Simulation summary

At the GGA-PBE level, TaNi$_3$ (Pmmn) (-3.6% uniaxial strain along [010]) shows a calculated band gap of 0.00 eV.
According to PBE+D3(BJ), ordered In$_{0.5}$Ga$_{0.5}$Te (R3m) (remark: doubtful: the gap is so narrow that the bands may be crossed or inverted) has a calculated band gap of 0.07 eV.
According to LDA, AuCuO (Cmme) (at 1.5 GPa) (remark: doubtful) has a calculated band gap of 0.20 eV.
According to GGA-PBE, Ti$_3$Bi (P6$_3$/mmc) (-2% biaxial strain in the (0001) plane) has a calculated band gap of 0.00 eV. Experiment gives unstrained Ti3Bi (phase not stated) a band gap of 0 eV (a metal, no gap).
At the revPBE+D3 level, a sheet of CaZnCl$_4$ (+0.75% biaxial strain in its plane) shows a calculated band gap of 4.14 eV.
At the GGA-PBE level, BaSrHfSnO$_6$ (Pmmm) (-1.6% uniaxial strain along [010]) shows a calculated band gap of 3.29 eV.
According to SCAN, ordered MnTe$_{0.5}$Se$_{0.5}$ (P3m1) has a calculated band gap of 0.21 eV. In the lab, MnTe0.5Se0.5 (alloy, P63mc) shows a band gap of 2.7 eV (film, UV-visible optical transmission).
According to LDA+U, ordered Hf$_{0.5}$Zr$_{0.5}$GeO$_4$ (Cm) has a calculated band gap of 3.68 eV.
At the GGA-PBE level, Cu2InGaO4 (P-3m1) shows a calculated band gap of 0.49 eV.
At the SCAN level, ordered Sn$_{0.1}$Si$_{0.4}$Ge$_{0.5}$ (R3m) (-2.25% biaxial strain in the (0001) plane) shows a calculated band gap of 0.00 eV.
According to WC, LaYAl$_2$O$_6$ (I-42m) (+1.6% uniaxial strain along [100], other dimensions held) has a calculated band gap of 3.61 eV.
At the GGA-PBEsol level, β-dimolybdenum nitride shows a calculated band gap of 0.00 eV. In the lab, Mo2N (phase not stated) shows a band gap of 0 eV (a metal, no gap).
According to r²SCAN, Re1 S4 V1 (#164) has a calculated band gap of 0.00 eV.
At the GGA-PBEsol level, Au$_2$CuInSn$_4$ (Pmn2$_1$) (at 1.5 GPa) shows a calculated band gap of 0.00 eV.
According to vdW-DF-cx, Co$_2$Ni (Cm) has a calculated band gap of 0.00 eV.
According to HSE06@PBE, Sr3O2S (P-3m1) has a calculated band gap of 3.41 eV.
According to PBE+D3(BJ), LiGaC (P63/mmc) has a calculated band gap of 1.13 eV.
According to LDA, B$_4$As$_3$Sb (Cm) (-1% biaxial strain in the (001) plane) has a calculated band gap of 0.68 eV.
At the GW (G0W0 from PBE) level, ordered In$_{0.5}$Ga$_{0.5}$P$_{0.5}$As$_{0.5}$ (P3m1) shows a calculated band gap of 0.81 eV.
At the r2SCAN+D3(BJ) level, Ag$_2$CuAl$_9$ (P4/mmm) (+2.4% biaxial strain in the (001) plane) shows a calculated band gap of 0.00 eV.
According to HSE06@PBE, Si$_5$Ge$_7$ (Cm) (at 1 GPa) has a calculated band gap of 0.78 eV.
At the r²SCAN level, TaNbW2O8 (Cmm2) (+2% biaxial strain in the (010) plane) shows a calculated band gap of 0.00 eV.
At the GGA-PBEsol level, Sr$_2$NbTiO$_6$ (P4/mmm) (+4.5% biaxial strain in the (001) plane, other dimensions held) shows a calculated band gap of 0.00 eV.
According to GGA-PBEsol, Ru$_7$Co (Pmmm) has a calculated band gap of 0.00 eV.